formula; symmetry; case; functional; remark; result; measured
germania (GeO2); C2, #5; -; DFT (r2SCAN); -; "main Raman peak position 404 cm^-1; % of total integrated Raman intensity in the dominant peak 76; Raman scattering efficiency S of the strongest mode 240 ×10⁻⁹ per cm per sr; summed Raman efficiency ΣS_i (all peaks) 320 ×10⁻⁹ per cm per sr; average high-frequency dielectric constant ε∞ 2.61"; GeO2 (P42/mnm): electronic permittivity = 4.1 (in the basal plane)
MnZr2TaO8; C2/m; at 600 K; r2SCAN+U; -; "median heat-carrier MFP 5.7 nm; median phonon group velocity (heat-carrying modes) 3.2 km s⁻¹; median lifetime of heat-carrying phonons 1.8 ps"; -
Li5TaO5; C2/c; -; DFT (r2SCAN); -; "root-mean-square displacement of Li along one axis at 0 K 0.082 Å; root-mean-square displacement of Ta along one axis at 0 K 0.028 Å; root-mean-square displacement of O along one axis at 0 K 0.059 Å"; -
tin monoxide (SnO); Cmce, #64; n-type conduction; r2SCAN+SOC; -; "peak τ-scaled power factor σS²/τ at room temperature 11 ×10¹⁰ W/(m K² s); peak τ-scaled power factor σS²/τ at 600 K 32 ×10¹⁰ W/(m K² s); peak τ-scaled power factor σS²/τ at 900 K 59 ×10¹⁰ W/(m K² s)"; -
half-Heusler BiNiMg; F-43m, #216; -; PBEsol+SOC; -; "critical temperature for superconductivity with Coulomb parameter μ* = 0.10 0.00 K; critical temperature for superconductivity with Coulomb parameter μ* = 0.16 0.00 K"; -
AlAgSiTe4; I-4, #82; -; r2SCAN+SOC; -; "intrinsic electrical conductivity divided by the relaxation time at 600 K 3.6e-05 ×10¹⁸ per Ω m s; intrinsic electrical conductivity divided by the relaxation time at 900 K 0.0034 ×10¹⁸ per Ω m s"; -
beta-bismuth triborate; P21/c, #14; n-type conduction; r2SCAN+SOC; The electrons are so heavy that they may hop rather than move in bands, which the calculation assumes; "Seebeck coefficient at 600 K and a carrier concentration of 1e+18 cm⁻³ -781 μV K⁻¹; Seebeck coefficient at 600 K and a carrier concentration of 1e+19 cm⁻³ -582 μV K⁻¹; Seebeck coefficient at 600 K and a carrier concentration of 1e+20 cm⁻³ -384 μV K⁻¹; Seebeck coefficient at 600 K and a carrier concentration of 1e+21 cm⁻³ -179 μV K⁻¹"; -
CrMnO3; P-1, #2; -; r2SCAN+U and HSE06; -; "ε∞ 5.58; ionic part of the relative permittivity 6.49; refr. index 2.36; birefringence Δn 0.273; reflectance R (hν < Eg) 0.164; electronic polarizability volume 7.23 Å³ per formula unit"; -
Sr5CaS6; C2/m; -; r2SCAN+rVV10; -; "F_vib(50 K) 31 meV atom⁻¹; F_vib(100 K) 28 meV atom⁻¹; F_vib(200 K) 10 meV atom⁻¹; F_vib(298 K) -19 meV atom⁻¹; F_vib(600 K) -150 meV atom⁻¹; F_vib(1000 K) -384 meV atom⁻¹"; -
ErS2; P21/c, #14; -; DFT (r2SCAN); -; "root-mean-square displacement of erbium atoms along a at 298 K 0.083 Å; RMS atomic displacement (Er, b axis, 298 K) 0.080 Å; r.m.s. amplitude of thermal vibration of Er along the c-axis at T = 298 K 0.083 Å; root-mean-square displacement of sulfur atoms along a at 298 K 0.081 Å; RMS atomic displacement (S, b axis, 298 K) 0.088 Å; r.m.s. amplitude of thermal vibration of S along the c-axis at T = 298 K 0.083 Å"; -
Sn2BaIF5; Pmma, #51; -; r2SCAN+rVV10; -; V/N 19.9 Å^3/atom; -
GeAs2O7; P-1, #2; -; DFT (r2SCAN); -; largest ωLO among the polar modes 983 cm^-1; -